Simulation summary

RuCo2NiSi8 (#160) by PET-OMat-S (machine-learned potential) → elastic constant C44 53.27 GPa
Al7N2P3As2 (#44) by GFN1-xTB (tight binding) (remark: without LO-TO splitting) → highest zone-center phonon frequency 438 cm-1
thiogallate-type CdAl2S4 by r²SCAN → volume 22.7 Å³/atom; vs observed: volume = 22.82 Å³/atom (diffraction)
Fe2S3O12 (R-3), +2% biaxial strain in the (0001) plane by MACE-MPA-0 (machine-learned potential) → volume 13.9 Å³/atom; vs observed: unstrained Fe2S3O12 (R-3): volume = 12.75 Å³/atom (diffraction)
VAl3O6 (R3) by r²SCAN → net magnetic moment 0.20 μB/atom
WVO4 (#65) by PET-OMat-S (machine-learned potential) (remark: doubtful: it relaxed to a cell whose proportions differ from the given one's by over 8%) → bulk modulus 211 GPa
NbSi5C3Ge3 (#156) by GFN1-xTB (tight binding) → density of states within about 0.4 eV of the Fermi level 0.536 states/eV per atom
ZnSiN2 (#160), P = 5 GPa by GW (G0W0@PBE) → calculated band gap 2.21 eV
HfZrO4 (#88), +3% (001) biaxial strain by r²SCAN → lattice constant a 5.218 Å, lattice constant c 10.29 Å, density 7.909 g/cm³, mean distance to the nearest neighbour 2.074 Å, shortest distance from Hf to its first shell of neighbours 2.064 Å, longest distance from Hf to its first shell of neighbours 2.064 Å
CdZnTe2 (P3m1) by HSE06@PBE → calculated smallest direct gap 1.478 eV
PbGe3Si2N8 (#6) by GLLB-SC → mean electron effective mass 0.35 m_e
Zn2SSe (P3m1), +2% biaxial strain in the (0001) plane by RPBE → lowest optical phonon at the zone centre (negative if imaginary) 58.40 cm⁻¹
Mg3Zn3STe5 (#156) by r²SCAN → volume 29.2 Å³/atom
BiSbIBr5, 2D sheet, isotropic in-plane strain of +1.5% by GGA-PBE (remark: doubtful) → ionization energy 6.84 eV
layered hexagonal ScN by MS2 → calculated band gap 0.80 eV; vs observed: ScN (rock salt, Fm-3m): band gap = 1.2 eV (ARPES)
FeGa13 (#12) by GGA-PBEsol → volume 17.0 Å³/atom
Ti2FeAlO6 (#25) by rev-vdW-DF2 → volume 11.2 Å³/atom
Pb7SnS4Se4 (#65) by GGA-PBEsol → volume 26.7 Å³/atom
In2PAs (#216) by revPBE (remark: doubtful: the gap is so narrow that the bands may be inverted) → mean electron effective mass 0.02 m_e
Li3V3NbO8 (#12) by GGA-PBEsol → lattice constant a 9.928 Å, lattice constant b 5.739 Å, lattice constant c 5.985 Å, density 4.603 g/cm³, mean distance to the nearest neighbour 2.036 Å, β of the conventional cell 123.4 °
SnGeO4 (#65) by GGA-PBE → volume 11.1 Å³/atom
Na6CdCl8 (#225) by HSE → calculated band gap 5.68 eV
Be2Sc (#227), P = 9 GPa by GGA-PBE (remark: doubtful) → density of states within about 0.2 eV of the Fermi level 0.529 states/eV per atom
HfCl4 (#13) by PBE+D3(BJ) → lowest optical phonon at the zone centre (negative if imaginary) 39.46 cm⁻¹, mean electronic relative permittivity 3.241, long-wavelength refractive index (mean over directions) 1.800